Computed values

Co1 Ir1 V1 [P6$_3$/mmc] by LDA → calculated band gap 0.00 eV
Cl6 Nb1 Rb1 [R$\bar{3}$], at a pressure of 8 GPa by GAM → static dielectric constant 9.2
As1 P1 Rb2 S4 [P1] by LDA (remark: doubtful) → electron effective mass 0.96 m_e
Ac1 Lu1 Na2 Te4 [P2/m] by HSE06 → volume 34.0 Å³/atom
monoclinic HfMo$_2$O$_8$ [C2/c], +3% axial strain along [100] at fixed cross-section by HSE06 → calculated smallest direct gap 4.518 eV, energy relative to the unstrained cell 6.790 meV/atom, uniaxial stress, positive in tension 5.428 GPa
ordered Hf$_{0.75}$Ti$_{0.25}$Se$_2$ [P1] by PBEsol → volume 21.8 Å³/atom
Be1 Se1 [P4$_2$/mnm], uniaxial strain ε = -1% along [001] by SCAN → volume 17.8 Å³/atom
Ca2 S1 Se2 Sn1 [Imm2], +0.75% (001) biaxial strain by r2SCAN → lowest optical phonon at the zone centre (negative if imaginary) -32.03 cm⁻¹, mean electronic relative permittivity 8.797, long-wavelength refractive index (mean over directions) 2.966
ordered Sn$_{0.5}$Ge$_{0.5}$Se$_2$ [C2/m], +1.5% (100) biaxial strain by r²SCAN+D3(BJ) → lattice constant a 13.76 Å, lattice constant b 3.772 Å, lattice constant c 6.538 Å, density 5.615 g/cm³, mean distance to the nearest neighbour 2.610 Å, shortest distance from Se to its first shell of neighbours 2.576 Å
Cu6 Mo1 Ti1 [P4/mmm] by PBEsol → volume 12.7 Å³/atom
Cd2 Hg2 S5 Zn1 [R3m], +0.75% (0001) biaxial strain by Stillinger-Weber (force field) → volume 24.1 Å³/atom
Br1 Na1 O6 Pd1 [P312] by r2SCAN → formation energy -0.29 eV/atom
Al4 As1 In1 Sb4 [R3m], uniaxial strain ε = +1.5% along [11$\bar{2}$0] by HSE03 → calculated band gap 0.31 eV
Al1 In1 O8 Os2 [P$\bar{1}$] by PBEsol → mean distance from In to its 6 nearest neighbours 2.143 Å
RuB2 [Pmmn], -1% biaxial strain in the (100) plane by vdW-DF3-opt1 → calculated band gap 0.00 eV [lab value: unstrained RuB2 (orthorhombic layered, puckered boron honeycomb, Pmmn): band gap 0 eV (metallic, no gap)]
ScBiO3 [Cc], +1.5% biaxial strain in the (100) plane by PBEsol → lowest optical phonon at the zone centre (negative if imaginary) 23.40 cm⁻¹, mean electronic relative permittivity 5.866, long-wavelength refractive index (mean over directions) 2.422
Li2 Na1 Nb3 O6 [Cm] by r²SCAN+D3(BJ)-ATM → hole mass (harmonic mean over directions) 0.716 m_e
Hg1 I2 O2 Pb2 [C2/m] by evGW0@r²SCAN → calculated band gap 2.94 eV
Hf4CB3 [Pm-3m] by PBEsol → calculated band gap 0.00 eV
Hg1 Mg3 S2 Se2 [Pmm2] by PBEsol → shear modulus (Hill average) 15.78 GPa, Young's modulus (Hill average) 43.05 GPa, highest zone-centre vibration of the computed cell 336.7 cm⁻¹, Poisson's ratio (Hill average) 0.364, longitudinal speed of sound in a polycrystal 4.226 km/s, transverse speed of sound in a polycrystal 1.956 km/s
Cu2 Ge4 V1 Zr1 [P4mm] by PET-OMAD-S (machine-learned potential) → bulk modulus 128 GPa
Na1 Nb1 O3 [R3m] by r²SCAN+D3(BJ)-ATM → static dielectric constant 60.4 [lab value: Na1 Nb1 O3 (perovskite, Pbcm): static permittivity 350]
Pt2 Sc3 Zn1 [P4/mmm] by HSE06 → volume 18.1 Å³/atom
TlTeS [P1], +2.25% biaxial strain in the (001) plane by r2SCAN → volume 32.6 Å³/atom